Nb6MoW5 [Imm2] by DFT (r2SCAN) => density of states N(E) averaged over approximately EF ± 0.4 eV 0.702 states/eV per atom, maximum phonon frequency at Γ (simulation cell) 254.5 cm⁻¹, mixing enthalpy with respect to Fd-3m NbW and Fd-3m NbMo -0.075 meV per atom
Cd3Hg2S4Te [Imm2], pressure: 1 GPa by Stillinger-Weber (force field) => lowest optical phonon frequency at Γ (imaginary shown as negative) 44.41 cm⁻¹
Mg5CdZn4Sn2 [I4/mmm], +2.4% biaxial strain parallel to (001) by DFT (r2SCAN) => density of states N(E) averaged over approximately EF ± 0.4 eV 0.334 states/eV per atom
Zr4Si4SeS3 [I4mm] by SCAN+rVV10 => atomic volume 17.4 Å³ per atom
rock-salt BaTe [Fm-3m] by RS-DDH => calculated minimum vertical band gap 2.968 eV
GeSi2 [I41/amd] by hybrid DFT (HSE06) => calculated minimum vertical band gap 1.069 eV
MgBeH2F2 [C2] by PET-MAD-S 1.6 (machine-learned potential) => atomic volume 14.1 Å³ per atom
AuBe [P213] by DFT-LDA (remark: doubtful: the k-mesh, or the interpolation on it, may be too coarse) => density of states N(E) averaged over approximately EF ± 0.2 eV 0.230 states/eV per atom
SrIr3B2 [P6/mmm] by SG4 => density of states N(E) averaged over approximately EF ± 0.2 eV 0.175 states/eV per atom, Hill shear modulus 140.1 GPa, modulus of elasticity (Hill average) 352.2 GPa, C11 419.6 GPa, C12 151.7 GPa, C13 136.5 GPa
MgLa2TiO6 [R-3] by hybrid DFT (HSE06) => calculated minimum vertical band gap 5.093 eV
γ-GaSe [R3m], uniaxial [1-100] strain of +0.8% by r2SCAN+D3(BJ) => strain energy 0.437 meV per atom, uniaxial stress σ (positive in tension) 0.775 GPa
MgRuPtAl [F-43m] by rVV10 => atomic volume 14.7 Å³ per atom
Cu2TeI6 [R-3] by BEEF-vdW => calculated bandgap 1.03 eV
NiPdAu2In8 [I4/mmm] by BEEF-vdW => density of states N(E) averaged over approximately EF ± 0.4 eV 0.429 states/eV per atom
AsBi3P2 [Cm] by vdW-DF3-opt2 => atomic volume 27.8 Å³ per atom
Ba2MgTeO6 [Fm-3m] by DFT (PBEsol) (remark: without LO-TO splitting) => highest Γ-point phonon frequency 714 cm⁻¹; vs experiment: highest zone-centre phonon = 724 cm⁻¹ (powder, Raman)
Fr4ZnAsP [R3m] by DFT (PBEsol) (remark: doubtful: the gap is so narrow that the bands may be inverted) => hole effective mass mh* harmonically averaged over directions 0.837 m_0
K3AgO2 [Ibam] by DFT (PBEsol) => atomic volume 20.1 Å³ per atom; vs experiment: K3AgO2 (P212121): volume = 21.24 Å³/atom (diffraction)
In2AlBAs4 [Amm2], at 2 GPa by PET-OMAD-S (machine-learned potential) => lowest optical phonon frequency at Γ (imaginary shown as negative) 37.64 cm⁻¹
Mg5ZnTe2SSe3 [P1] by DFT (PBEsol) => static relative permittivity 8.4
SnGeO4 [I41md] by DFT-LDA => atomic volume 10.4 Å³ per atom
Fe8CoNi3 [C2/m] by MEAM (force field) => atomic volume 11.6 Å³ per atom
Zr2WMo3N6 [P312] by DFT (PBEsol) => density of states N(E) averaged over approximately EF ± 0.4 eV 0.329 states/eV per atom, Hill shear modulus 208.9 GPa, modulus of elasticity (Hill average) 518.4 GPa, C11 524.2 GPa, C12 215.9 GPa, C13 197.7 GPa
Pb2Sn2HgS5 [Cm], +0.75% biaxial strain parallel to (010) by hybrid DFT (HSE06) => atomic volume 26.3 Å³ per atom